DFT results

tetragonal Ta<sub>2</sub>Si (I4/mcm, No. 140), potassium incorporated on the tantalum sublattice (K<sub>Ta</sub>), on 1 of 16 sublattice sites / AM05 (remark: doubtful: it includes the strain energy of another functional's geometry) / ΔE<sub>sub</sub>: 6.02 eV
tetragonal FrNa<sub>2</sub>AsS<sub>4</sub> (100) surface (I-42m, No. 121), 7.2 Å thin film / hybrid DFT (HSE06) / surface energy γ: 0.21 J/m²
orthorhombic Cs<sub>2</sub>TlSb (100) surface (Imm2, No. 44), 9.2 Å thin film / HISS+SOC / computed E<sub>g</sub> (direct): 1.119 eV
Ti2VSi6 (C222) / SevenNet-0 (machine-learned potential) (remark: without LO-TO splitting) / highest-frequency Γ mode without LO–TO splitting: 356 cm^-1
trigonal Ag<sub>2</sub>RhBr<sub>6</sub> (P-31m, No. 162), neutral bromine monovacancy (V<sub>Br</sub>), pure-element reservoirs, 27-atom supercell / r2SCAN+D3(BJ) / E<sub>f</sub>: 1.58 eV
tetragonal Ba<sub>4</sub>SrAu<sub>5</sub> (110) surface (P4/mmm, No. 123), 11.0 Å thin film / vdW-DF3-opt2 / electron work function: 2.80 eV
rhombohedral InGaSTe (R3m, No. 160), two-dimensional (2D) nanosheet, 3 monolayers / r2SCAN+D3(BJ) / hole effective mass m<sub>h</sub>* harmonically averaged over directions: 2.826 m_e
cubic TiW<sub>3</sub> (Fm-3m, No. 225), neutral titanium-on-tungsten antisite (Ti<sub>W</sub>) (next to 8 W), 32-atom host supercell, W-rich regime / hybrid DFT (HSE06) (remark: doubtful: it includes the strain energy of another functional's geometry) / E<sub>f</sub>: 0.88 eV
tetragonal Mg<sub>5</sub>AgIn<sub>4</sub> (110) surface (P4/mmm, No. 123), 9.2 Å thin film / r2SCAN+SOC / average DOS within approximately ±0.2 eV of the Fermi level: 0.400 states/eV per atom
trigonal Ga<sub>3</sub>Al<sub>3</sub>N<sub>4</sub>P<sub>2</sub> (P3m1, No. 156), neutral gallium-on-phosphorus antisite (Ga<sub>P</sub>) (site 1 of 2), pure-element reservoirs, 36-atom supercell / DFT-PBEsol / E<sub>f</sub>: 1.48 eV
wurtzite GaP (P63mc), Fe substituting for Ga, 1 in 18 / DFT-PBEsol / cell spin magnetic moment: 3 Bohr magnetons / maximum local spin moment: 2.356 Bohr magnetons
4Hb-TaS<sub>2</sub>, tin incorporated on the tantalum sublattice (Sn<sub>Ta</sub>) (site 2 of 2), on 1 of 12 sublattice sites / r2SCAN+SOC (remark: doubtful: it includes the strain energy of another functional's geometry) / ΔE<sub>sub</sub>: 4.36 eV
monoclinic VPt<sub>2</sub>S<sub>4</sub>Te<sub>2</sub> (C2/m, No. 12), two-dimensional (2D) nanosheet, 2 monolayers / HISS (remark: doubtful: the cells may differ in a second way, such as a distortion that only some of them made, so their differences needn't come from the stated change) / electron work function: 6.02 eV
NiBi2F8, Pb substituting for Bi in a sheet, 1 in 6 / SCAN+rVV10 (remark: not the ground state) / CBM depth below vacuum: 7.66 eV
orthorhombic TiCoGe (Pnma, No. 62), aluminum incorporated on the germanium sublattice (Al<sub>Ge</sub>), on 1 of 8 sublattice sites / BEEF-vdW / ΔE<sub>sub</sub>: 0.59 eV
YNiGe3 (Cmmm), (100) surface, 6.1 Å film / hybrid DFT (HSE06) / computed band-gap energy: 0.00 eV [measured: bulk YNiGe3 (Cmmm): band gap = 0 eV (a metal, no gap)]
monoclinic MoPAs (110) surface (C2/m, No. 12), 8.9 Å thin film / DFT-PBEsol / surface energy γ: 1.49 J/m²
AuCu2Sn3 (P-3m1), neutral Sn vacancy (site 1 of 3), 36-atom cell / DFT (r2SCAN) / mean outward relaxation of the nearest neighbours around the defect: 0.037 Å / max. displacement of host atoms: 0.084 Å
wurtz-stannite Ag<sub>2</sub>CdGeS<sub>4</sub>, bromine incorporated on the sulfur sublattice (Br<sub>S</sub>) (site 2 of 3), on 1 of 16 sublattice sites / hybrid DFT (HSE06) / computed widest band gap in the vicinity of the Fermi level: 1.240 eV / computed energy gap between occupied and unoccupied states: 0.000 eV [measured: undoped Ag2CdGeS4 (orthorhombic): band gap = 2.32 eV]
tetragonal Ag<sub>2</sub>Cu<sub>3</sub> (100) surface (P4/mmm, No. 123), 4.2 Å thin film / HISS / electron work function: 4.17 eV
trigonal MgAuP (11-20) surface (P3m1, No. 156), 4.1 Å thin film / HISS+SOC / computed E<sub>g</sub> (direct): 1.798 eV
monoclinic Sc<sub>6</sub>SiSe<sub>3</sub>S<sub>2</sub> (C2/m, No. 12), indium incorporated on the scandium sublattice (In<sub>Sc</sub>) (site 2 of 2), on 1 of 18 sublattice sites / r2SCAN+D3(BJ) (remark: doubtful: it includes the strain energy of another functional's geometry) / ΔE<sub>sub</sub>: 3.66 eV
monoclinic RbGeF<sub>2</sub>Cl (P2<sub>1</sub>/m, No. 11), oxygen incorporated on the chlorine sublattice (O<sub>Cl</sub>), on 1 of 6 sublattice sites / DFT-PBEsol / ΔE<sub>sub</sub>: 0.31 eV
CrSnO2 (P63/mmc), Sb substituting for Sn, 1 in 8 / DFT-PBEsol / ΔE<sub>sub</sub>: 0.47 eV
tetragonal RuIr<sub>6</sub>Ga (P4/mmm, No. 123), mercury incorporated on the gallium sublattice (Hg<sub>Ga</sub>), on 1 of 4 sublattice sites / DFT (r2SCAN) (remark: doubtful) / ΔE<sub>sub</sub>: 2.54 eV
tetragonal Ba<sub>8</sub>Sb<sub>4</sub>OH<sub>2</sub> (I4/mmm, No. 139), neutral barium monovacancy (V<sub>Ba</sub>) (next to 4 H), supercell size: 30 atoms / TASK (remark: doubtful: the moment doesn't fit the electron count, so bands are partly filled on this k-mesh) / computed widest band gap in the vicinity of the Fermi level: 1.517 eV / computed energy gap between occupied and unoccupied states: 0.000 eV
trigonal TaW<sub>4</sub>MoN<sub>6</sub> (P3m1, No. 156) / DFT-PBEsol / average DOS within approximately ±0.4 eV of the Fermi level: 0.661 states/eV per atom
t-ZrO<sub>2</sub>, tin incorporated on the zirconium sublattice (Sn<sub>Zr</sub>), on 1 of 16 sublattice sites / DFT (r2SCAN) / ΔE<sub>sub</sub>: 6.04 eV
monoclinic PtNiGa (C2/m, No. 12) / DFT-PBEsol / formation energy per atom: -0.50 eV atom⁻¹
monoclinic Ti<sub>3</sub>GaAl<sub>2</sub> (C2/m, No. 12) / DFT (r2SCAN) / length of lattice vector a: 8.992 Å / b-axis lattice constant: 3.959 Å / unit-cell parameter c: 5.657 Å / volumetric mass density: 4.671 g cm⁻³ / mean nearest-neighbour distance: 2.797 Å / conventional unit cell angle β: 109.3 degrees
L12 TiPt3 (Pm-3m), Pb substituting for Pt, 1 in 24 / DFT (LDA) / average DOS within approximately ±0.4 eV of the Fermi level: 0.963 states/eV per atom
triclinic In<sub>4</sub>P<sub>3</sub>Sb (P1, No. 1), neutral antimony-on-phosphorus antisite (Sb<sub>P</sub>) (site 1 of 3), pure-element reservoirs, 32-atom supercell / PET-OMat-S (machine-learned potential) / E<sub>f</sub>: 0.29 eV